First-principles data

compound  symmetry  experiment  theory  orientation-averaged shear modulus G [GPa]  E_iso [GPa]  Poisson coefficient ν in the isotropic approximation  elastic tensor component C11 [GPa]  elastic tensor component C12 [GPa]  elastic tensor component C13 [GPa]
tetragonal thallium indium selenide  I4/mcm  C11 = 42.11 GPa (single crystal, ultrasonic pulse-echo overlap), C12 = 12.59 GPa (single crystal, ultrasonic pulse-echo overlap), C13 = 8.93 GPa (single crystal, ultrasonic pulse-echo overlap)  revPBE+D3  16.7  42.1  0.264  47.7  16.8  16.6
orthorhombic lanthanum gallium oxide  -  -  PBE  75.5  195  0.290  223  101  101
L12 ZrRh3  -  -  PBE+D3  125  318  0.271  347  174  174
alpha-calcium metal  -  shear modulus = 7.9 GPa (α (A1), 298 K), Young's modulus = 20 GPa (fcc), Poisson's ratio = 0.31 (348 K), C11 = 22.8 GPa (single crystal), C12 = 16 GPa (single crystal)  r²SCAN+D4  8.98  23.4  0.303  24.5  17.4  17.4